DFT results

DFT-r2SCAN run on CuGa5Se8 (space group P-42m) finished: computed smallest direct gap = 0.898 eV
DFT-PBE run on LiAl3 (space group P63/mmc, hexagonal) finished: computed VBM–CBM gap = 0.00 eV
PET-OMat-S (machine-learned potential) run on Ta2MoGa (space group Fm-3m, cubic) (remark: without LO-TO splitting) finished: highest phonon wavenumber at q = 0 (without LO–TO splitting) = 203 1/cm
DFT-PBE run on Ti3VO8 (space group C2/m, monoclinic), applied [010]–[100] shear of +1.8% finished: maximum local spin moment = 0.872 Bohr magnetons, energy relative to the unstrained structure = 1.106 meV per atom, shear stress = 1.947 GPa
PET-OMat-S (machine-learned potential) run on molybdenum mononitride (space group P63/mmc, hexagonal) finished: C44 = 215.8 GPa
HSE06@PBE run on Cs2SnCdI6 (space group P4/m, tetragonal), at the lattice parameters of Cs2SnGeI6 finished: computed VBM–CBM gap = 1.00 eV
DFT-PBE run on vanadium diselenide, ultrathin sheet finished: magnetization M = 0.33 μB per atom
DFT-HSE06 run on hafnium silicate (space group F-43m, cubic), at the lattice parameters of TiSiO4 finished: computed smallest direct gap = 6.512 eV
DFT-PBEsol run on ordered PtGe0.5Si0.5 (space group Pmc21, orthorhombic), under biaxial strain of +1% in the (001) plane finished: first-shell Ge bond distance (max.) = 2.955 Å, out-of-plane strain ε⊥ for the (001) orientation = -1.111 %
DFT-r2SCAN run on CoNiSi2 (space group P4/mmm, tetragonal) finished: N(E) within ~0.2 eV of EF = 0.483 states/eV per atom, average Fermi velocity = 4.293 10⁵ m/s
PBE+D3(BJ) run on WNbS4 (space group P-6m2), +0.5% biaxial strain in the (0001) plane finished: out-of-plane strain ε⊥ for the (0001) orientation = -0.100 %
optB88-vdW run on Ag5CuSn2 (space group Pmm2, orthorhombic) finished: N(E) within ~0.2 eV of EF = 0.291 states/eV per atom
PBE+U+D3(BJ)-ATM run on Ce3ZrO8 (space group P4/mmm, tetragonal) (remark: doubtful) finished: electron effective mass = 3.82 m_0
DFT-PBE run on ordered AlSb0.25As0.75 (space group P-43m, cubic), -1.5% [001] uniaxial strain finished: D_calc = 3.774 g/cm³, mean NN distance = 2.518 Å, smallest first-neighbour distance of arsenic = 2.503 Å, first-shell As bond distance (max.) = 2.504 Å, average Poisson strain = 0.487 %
DFT-PBE run on ordered HfS1.5Se0.5, ultrathin sheet, +1.5% in-plane uniaxial strain perpendicular to the shortest lattice vector finished: energy relative to the unstrained structure = 1.909 meV per atom, in-plane uniaxial stress (+ tensile, − compressive) = 1.096 N/m
DFT-PBEsol run on barium manganate(V) (space group R-3m, rhombohedral), +1.5% [0001] uniaxial strain finished: cell parameter a = 5.631 Å, unit-cell edge length c = 21.57 Å, D_calc = 5.467 g/cm³, mean NN distance = 1.913 Å, smallest first-neighbour distance of manganese = 1.678 Å, first-shell Mn bond distance (max.) = 1.698 Å; vs experiment: unstrained Ba3Mn2O8 (R-3m): density = 5.25 g/cm³; unstrained Ba3Mn2O8 (R-3m): a = 5.711, c = 21.444 Å (295 K, diffraction)
DFT-PBE run on AuCuAl2 (space group P-3m1) finished: mean atomic volume = 17.1 A^3/atom
PBE+U run on Eu2FeSb2 (space group P63mc, hexagonal) finished: mean atomic volume = 29.6 A^3/atom
DFT-PBEsol run on ordered Hf0.25Zr0.75N (space group P-3m1, trigonal), external pressure of 4 GPa finished: cell parameter a = 3.138 Å, unit-cell edge length c = 21.61 Å, D_calc = 9.159 g/cm³, mean NN distance = 2.255 Å, smallest first-neighbour distance of hafnium = 2.242 Å, first-shell Hf bond distance (max.) = 2.243 Å
DFT-PBE run on YHg (space group Pm-3m) finished: bulk modulus B0 = 66 GPa
DFT-PBEsol run on Sr3HfTiO7 (space group I4mm, tetragonal), under biaxial strain of +2.4% in the (001) plane finished: mean atomic volume = 14.2 A^3/atom
r2SCAN+rVV10 run on Sr2IrNiO6 (space group I4/m) finished: maximum local spin moment = 1.736 Bohr magnetons
DFT-PBE run on Cu2O (space group Pn-3m), +0.8% biaxial strain in the (110) plane finished: computed VBM–CBM gap = 0.44 eV; vs experiment: unstrained Cu2O (Pn-3m): band gap = 2.0 eV (bulk)
PET-OMAD-S (machine-learned potential) run on NbSiC2 (space group R3m, rhombohedral) finished: mean atomic volume = 12.2 A^3/atom
DFT-PBEsol run on YInGa2N4 (space group Pmmm, orthorhombic), external pressure of 15 GPa finished: computed VBM–CBM gap = 0.00 eV
DFT-PBEsol run on CrMnO4 (space group P21/m, monoclinic), +1.6% [001] uniaxial strain finished: cell parameter a = 4.557 Å, b-axis lattice constant = 2.865 Å, unit-cell edge length c = 9.263 Å, D_calc = 4.695 g/cm³, mean NN distance = 1.883 Å, smallest first-neighbour distance of oxygen = 1.877 Å
DFT (LDA) run on V2TaNbO8 (space group C2/m) finished: N(E) within ~0.4 eV of EF = 0.576 states/eV per atom, spin polarisation near the Fermi level = 66.38 %, maximum local spin moment = 1.438 Bohr magnetons
DFT-r2SCAN run on LaLuTa2O8 (space group P2, monoclinic), at the lattice parameters of YLuTa2O8 finished: mean NN distance = 1.969 Å, ⟨dNN⟩ (La site, 8-fold coordination) = 2.415 Å
DFT-PBEsol run on In4AlGaSe6, sheet (remark: doubtful) finished: ionization potential (IP) = 5.98 eV
PET-OMAD-S (machine-learned potential) run on NbWHf2Ge8 (space group Pmmm) finished: minimum optical phonon frequency ω_min at the Γ point (imaginary modes negative) = 92.88 1/cm
DFT-r2SCAN run on Pb2FeNbO6 (space group P4/mmm, tetragonal), under biaxial strain of -1.6% in the (001) plane finished: N(E) within ~0.2 eV of EF = 0.144 states/eV per atom, spin polarisation near the Fermi level = -68.63 %, maximum local spin moment = 4.001 Bohr magnetons, energy relative to the unstrained structure = 7.019 meV per atom, avg. in-plane stress (+ = tension) = -5.348 GPa; vs experiment: unstrained PbFe0.5Nb0.5O3 (alloy, rhombohedral perovskite, R3): ordered moment = 2.55 μB (polycrystal, for Fe, 4.2 K, neutron diffraction)
DFT-PBEsol run on ordered HfGe0.5Si0.5O4 (space group Pm, monoclinic) finished: cell parameter a = 4.525 Å, b-axis lattice constant = 3.024 Å, unit-cell edge length c = 9.182 Å, D_calc = 7.739 g/cm³, mean NN distance = 1.900 Å, ∠(a, c) of the conventional cell = 90.49 deg